First-principles data

We ran DFT (PBE) on TaTi3Si4 (space group Pmmm) (-0.8% uniaxial strain along [100]) and found that its calculated band gap is 0.00 eV.
We ran DFT (PBEsol) on zirconium nickel silicide (ZrNi7Si8) (space group Cmmm, no. 65) and found that its density of states within about 0.4 eV of the Fermi level is 0.438 states/eV per atom.
When holmium cobalt germanide (Ho3Co3Ge4) (space group I-43d, no. 220) is calculated with DFT (PBE), the formation energy is -0.48 eV/atom.
When CPbSiSn (space group P3m1, no. 156) is calculated with PET-OMat-S (machine-learned potential), the elastic constant C11 is 90.03 GPa, the elastic constant C12 is 38.31 GPa, the elastic constant C13 is 38.93 GPa, the elastic constant C33 is 69.34 GPa and the elastic constant C44 is -0.23 GPa.
We ran PET-MAD-S 1.6 (machine-learned potential) on CoGeNiSi (space group Pmc2_1, no. 26) (uniaxially strained by -2% along [001]) and found that its volume is 12.3 Å³/atom.
We ran PBE+D3(BJ) on ZnSe (zinc(II) selenide) (space group P4/nmm, no. 129) (biaxially strained by +3% in the (001) plane) and found that its energy relative to the unstrained cell is 7.794 meV/atom and its mean in-plane stress, positive in tension is 1.841 GPa.
When ordered Al0.625In0.375P0.25As0.25Sb0.5 (space group Cm, no. 8) (biaxially strained by +1.6% in the (010) plane) is calculated with DFT (PBEsol), the lattice constant a is 14.21 Å, the lattice constant b is 8.329 Å, the lattice constant c is 10.30 Å, the density is 4.433 g/cm³, the mean distance to the nearest neighbour is 2.534 Å and the shortest distance from In to its first shell of neighbours is 2.572 Å.
We ran DFT (PBEsol) on WC-type niobium mononitride and found that its lattice constant a is 2.934 Å, its lattice constant c is 2.855 Å, its density is 8.342 g/cm³, its mean distance to the nearest neighbour is 2.215 Å, its shortest distance from N to its first shell of neighbours is 2.215 Å and its longest distance from N to its first shell of neighbours is 2.215 Å. Measurements on it find a = 2.94, c = 2.79 Å (diffraction). Measurements on NbN (NaCl type, Fm-3m) find a density of 8.4 g/cm³.
When yttrium scandium indium nitride (YScIn2N4) (space group Fmmm, no. 69) is calculated with DFT (PBE), the longest distance from N to its first shell of neighbours is 2.489 Å.
When ordered Ge0.5Si0.5O2 (space group Cmmm, no. 65) (+1.6% (001) biaxial strain, out-of-plane dimension fixed) is calculated with GW (G0W0@PBE), the calculated band gap is 4.62 eV.
When CoNi3Si8 (space group Cmmm) is calculated with GFN1-xTB (tight binding), the volume is 14.5 Å³/atom.
We ran DFT (PBE) on RuCoNi (space group I4mm) (remark: doubtful: it includes the strain energy of another functional's geometry) and found that its formation energy is 0.16 eV/atom.